DFT results

Calculations on Mg3MnO4 (space group Cmmm) with DFT-PBEsol yield a bulk elastic modulus of 159 GPa.

With PBEsol+DMFT, we obtain for Rh3P2 (space group P-4m2, No. 115) a maximum dynamically screened moment of a d shell in the paramagnetic state of 0.049 μ_B, a maximum short-time (τ = 0) d-shell moment of 1.178 μ_B and a quasiparticle mass renormalisation of 1.088.

Calculations on ScGaCl6 (space group C2, No. 5) with r2SCAN+D3(BJ) yield a strong-absorption onset (α = 10 μm⁻¹) of 4.027 eV, a power reflection coefficient at 589 nm of 10.95 %, a refractive index at 589 nm of 1.989, a 589 nm extinction coefficient of 0.000, a refractive index at 193 nm of 2.168 and a 193 nm extinction coefficient of 0.721.

Calculations on MoCoPt2 (space group Pmm2, No. 25) (spins up-up-down-down) with hybrid DFT (HSE06) yield a net magnetization of 0.00 μB per atom.

Calculations on a 2D sheet of GeSb2Te4 (-1% uniaxial strain along a shortest lattice vector) with DFT (r2SCAN) (remark: doubtful) yield an ionization energy of 5.06 eV.

With AM05, we obtain for wolframite-type MgMoO4 an electron effective mass m* of 1.67 m₀.

Calculations on Ge2SnSiO8 (space group Pmmm, No. 47) with DFT (r2SCAN) yield a density ρ of 6.016 g/cm^3, an average nearest-neighbor distance ⟨dNN⟩ of 1.858 angstrom, a lattice constant a of 2.916 angstrom, a unit-cell edge length b of 6.250 angstrom, a unit-cell parameter c of 6.361 angstrom and a mean distance d_avg of the 6 nearest atoms from the Sn site of 2.006 angstrom.

With DFT (r2SCAN), we obtain for Ba2Pd6GeAs (space group R-3m, No. 166) a D(E) averaged from about 0.2 eV below to about 0.2 eV above EF of 0.410 states/eV per atom, a G_VRH of 24.71 GPa, a Young's modulus (Voigt–Reuss–Hill average) of 68.04 GPa, an elastic stiffness constant C11 of 137.5 GPa, an elastic stiffness constant C12 of 70.65 GPa and an elastic stiffness constant C13 of 71.98 GPa.

With DFT (r2SCAN), we obtain for Cd3BeTe4 (space group R3m, No. 160) a formation energy per atom of -0.47 eV atom⁻¹.

Calculations on Ti4CoCu (space group P4/mmm, No. 123) (on the lattice of Ti4CoAg) with DFT-PBEsol yield a D(E) averaged from about 0.2 eV below to about 0.2 eV above EF of 0.703 states/eV per atom, a spin polarization P close to the Fermi level of 3.36 %, a largest local spin magnetic moment μ_spin of 0.416 μ_B, a magnetocrystalline anisotropy energy E_MCA (positive favors an easy axis) of 0.000 meV/atom, a K_MCA (> 0 for an easy axis) of -0.004 MJ/m³ and a local orbital moment on the most magnetic species of 0.014 μ_B.

With MN12-SX, we obtain for C8H14O4 (space group P1) (at 2 GPa) a computed minimum direct band gap of 6.924 eV.

Calculations on In5AlP4Sb2 (space group P3m1, No. 156) (on the lattice of In5AlAs4Sb2) with DFT-PBEsol yield a bulk elastic modulus of 41 GPa.

Calculations on Ta2TiSi2C5 (space group P3m1, No. 156) (P3m1 order with 30% unlike pairs) with DFT (r2SCAN) yield a density ρ of 7.033 g/cm^3, an average nearest-neighbor distance ⟨dNN⟩ of 1.974 angstrom, a lattice constant a of 3.236 angstrom and a unit-cell parameter c of 27.39 angstrom.

Calculations on Zr6PdSe2 (space group P-62m) (at 5 GPa) with PBEsol+DMFT yield a maximum dynamically screened moment of a d shell in the paramagnetic state of 0.032 μ_B, a maximum short-time (τ = 0) d-shell moment of 0.898 μ_B and a quasiparticle mass renormalisation of 1.003.

Calculations on In2SiSTe2 (space group P3m1) with DFT (r2SCAN) yield a D(E) averaged from about 0.2 eV below to about 0.2 eV above EF of 0.228 states/eV per atom.

Calculations on La4Cd4SiGe3 (space group C2, No. 5) with DFT-PBEsol yield a density ρ of 6.982 g/cm^3, an average nearest-neighbor distance ⟨dNN⟩ of 2.752 angstrom, a lattice constant a of 6.207 angstrom, a unit-cell edge length b of 15.46 angstrom, a unit-cell parameter c of 6.204 angstrom and a conventional-cell β of 90.16 deg.

With hybrid DFT (HSE06), we obtain for Nb6GaGe (space group Pm-3, No. 200) (remark: doubtful: it includes the strain energy of another functional's geometry) a formation energy per atom of -0.33 eV atom⁻¹.

Calculations on ZrCrSi4C6 (space group Pmm2, No. 25) with DFT (r2SCAN) yield a maximum distance from Cr to its first-shell neighbors of 1.968 angstrom.

Calculations on MnCo2Mg3 (space group P4/mmm) with hybrid DFT (HSE06) yield a D(E) averaged from about 0.2 eV below to about 0.2 eV above EF of 0.306 states/eV per atom, a spin polarization P close to the Fermi level of -20.17 %, an elastic stiffness constant C33 of 98.56 GPa, an elastic stiffness constant C44 of 35.11 GPa and a largest local spin magnetic moment μ_spin of 4.526 μ_B.

With DFT (r2SCAN), we obtain for Tl-2212 (Ba2CaCu2Tl2O8) (at 16 GPa) a cell volume per atom of 13.1 Å³/atom. In the lab, Ba2CaCu2Tl2O8 (I4/mmm) at ambient pressure shows a volume of 14.52 Å³/atom (diffraction).

With hybrid DFT (HSE06), we obtain for CaYCu2Sn2 (space group P-3m1, No. 164) a D(E) averaged from about 0.2 eV below to about 0.2 eV above EF of 0.381 states/eV per atom.

With DFT (r2SCAN), we obtain for Co5CuTi6 (space group Cmmm, No. 65) (-2% biaxial strain in the (100) plane) a net magnetization of 0.31 μB per atom.

With rSCAN, we obtain for SnS (space group P2_1/m, No. 11) an electron effective mass m* of 0.21 m₀. Measurements on SnS (orthorhombic, Pnma) find an electron mass of 0.45 m_e (density-of-states).

With DFT (r2SCAN), we obtain for C12H12Cl4AuN2 (space group P-1, No. 2) (remark: doubtful: a missing or small moment may come from starting with too little spin, or none) a D(E) averaged from about 0.4 eV below to about 0.4 eV above EF of 0.123 states/eV per atom.